{"compound": "SnPtO₄", "space_group": "P2/m, No. 10", "method": "DFT (r2SCAN)", "hole effective mass (harmonic mean over directions) [m0]": 1.639, "G_Hill [GPa]": 93.71, "isotropic Young's modulus in the Voigt–Reuss–Hill (VRH) scheme [GPa]": 244.8, "Poisson's ratio νH in the Hill approximation": 0.306, "longitudinal sound velocity vl (polycrystalline) [km s⁻¹]": 6.088}
{"compound": "Sc₃RhNi₂Ge₃", "space_group": "Amm2, No. 38", "system": "+6.75% shear strain between [001] and [010]", "method": "AM05", "mean density of states in a window of roughly ±0.2 eV centred on EF [states/eV per atom]": 0.515}
{"compound": "Fe5Ni6Sn", "space_group": "C2/m", "method": "DFT (r2SCAN)", "average nearest-neighbor distance at the 12-coordinate Sn site [angstrom]": 2.608}
{"compound": "In4NAs2Sb", "space_group": "R3m", "system": "-3% uniaxial strain along [0001]", "method": "hybrid DFT (HSE06)", "mean density of states in a window of roughly ±0.2 eV centred on EF [states/eV per atom]": 0.086}
{"compound": "NaGaSTe", "space_group": "Ima2, No. 46", "system": "at 4.5 GPa", "method": "hybrid DFT (HSE06)", "remark": "doubtful: two programs disagree under PBEsol", "cell volume per atom [Å³/atom]": 22.1}
{"compound": "In3B2As4Sb", "space_group": "Cm", "method": "PET-MAD-S 1.6 (machine-learned potential)", "ΔHf [eV/atom]": -0.02}
{"compound": "NbTaW₄CN₅", "space_group": "Pm, No. 6", "method": "MACE-MPA-0 (machine-learned potential)", "compression modulus [GPa]": 375}
{"compound": "YbSbO₄", "space_group": "I4₁/amd, No. 141", "method": "DFT (PBEsol)", "electron effective mass m* [m0]": 0.33}
{"compound": "hexagonal zinc telluride", "space_group": "P6₃mc, No. 186", "system": "-2% uniaxial strain along [11-20]", "method": "DFT-LDA", "electron effective mass m* [m0]": 0.09, "experiment": "unstrained ZnTe (cubic, F-43m): electron mass 0.122 m_e"}
{"compound": "LiAgCrO₄", "space_group": "I-4, No. 82", "system": "on the lattice of LiAgMoO4", "method": "PBEsol+DMFT", "largest persistent d-electron local moment in the paramagnet [Bohr magnetons]": 0.000, "max. d-shell μ_inst [Bohr magnetons]": 1.702}
{"compound": "Sc₂CuInO₅", "space_group": "P3m1, No. 156", "method": "RPA@r2SCAN", "ΔHf [eV/atom]": -2.46}
{"compound": "Mn2CoIn", "space_group": "F-43m", "system": "+2.4% biaxial strain in the (001) plane", "method": "DFT-LDA", "remark": "doubtful", "total magnetic moment per atom [μ_B/atom]": 0.48, "experiment": "unstrained Mn2CoIn (F-43m): saturation moment per atom 0.475 μB (polycrystal, 5 K, SQUID)"}
{"compound": "C10H6N4O4", "space_group": "Fmmm", "system": "at 0.5 GPa", "method": "r2SCAN+D3(BJ)", "lowest Γ-point phonon frequency excluding acoustic modes (imaginary reported as negative) [cm^-1]": 87.81}
{"compound": "Y₃MnAl₃Pb₂", "space_group": "P-62m, No. 189", "method": "DFT (PBEsol)", "ΔHf [eV/atom]": -0.42}
{"compound": "C₇H₅NO₅", "space_group": "P-1, No. 2", "system": "+0.75% biaxial strain in the (001) plane", "method": "rVV10", "cell volume per atom [Å³/atom]": 9.7, "experiment": "unstrained C7H5NO5 (P-1): volume 10.21 Å³/atom (298 K, diffraction)"}
{"compound": "MgSnH₆", "space_group": "R-3, No. 148", "method": "DFT (PBEsol)", "ΔHf [eV/atom]": 0.17}
{"compound": "Hf₄Fe₃Co", "space_group": "P4/mmm, No. 123", "method": "DFT (PBEsol)", "elastic tensor component C13 [GPa]": 130.8, "elastic tensor component C33 [GPa]": 259.6, "elastic tensor component C44 [GPa]": 64.83, "highest spin magnetic moment among all atomic sites [Bohr magnetons]": 0.343, "Poisson's ratio νH in the Hill approximation": 0.327, "longitudinal sound velocity vl (polycrystalline) [km s⁻¹]": 4.589}
{"compound": "Pd₅Au₂Cu", "space_group": "I4/mmm, No. 139", "system": "+2.25% uniaxial strain along [100]", "method": "WC", "mean density of states in a window of roughly ±0.2 eV centred on EF [states/eV per atom]": 1.105}
{"compound": "Nb₂MoIr", "space_group": "P4/mmm, No. 123", "method": "DFT-LDA", "ΔHf [eV/atom]": -0.28}
{"compound": "Ba2AlSbO6", "space_group": "Fm-3m", "system": "on the lattice of Sr2AlSbO6", "method": "PBE0@PBE", "theoretical smallest valence-to-conduction band gap at the same k-point [eV]": 4.810}
{"compound": "BaPt₃Cu₂", "space_group": "P6/mmm, No. 191", "system": "+2.4% uniaxial strain along [0001], other dimensions held", "method": "r2SCAN+SOC", "mean density of states in a window of roughly ±0.2 eV centred on EF [states/eV per atom]": 0.430, "total energy per atom referenced to zero strain [meV per atom]": 7.023, "longitudinal stress in uniaxial tension (+) or compression (−) [GPa]": 5.304}
{"compound": "Mg₂TeO₅", "space_group": "C2/c, No. 15", "method": "DFT (r2SCAN)", "theoretical smallest valence-to-conduction band gap at the same k-point [eV]": 3.414}
{"compound": "CdGePBi", "space_group": "I212121", "method": "DFT (r2SCAN)", "calculated density [g cm⁻³]": 6.320, "average nearest-neighbor distance ⟨dNN⟩ [angstrom]": 2.530, "a [angstrom]": 5.900, "cell parameter along the b axis [angstrom]": 6.284, "length of lattice vector c [angstrom]": 12.05, "average nearest-neighbor distance at the 4-coordinate Bi site [angstrom]": 2.795}
{"compound": "BaAg₄Sn", "space_group": "F-43m, No. 216", "method": "PET-OMat-S (machine-learned potential)", "compression modulus [GPa]": 53}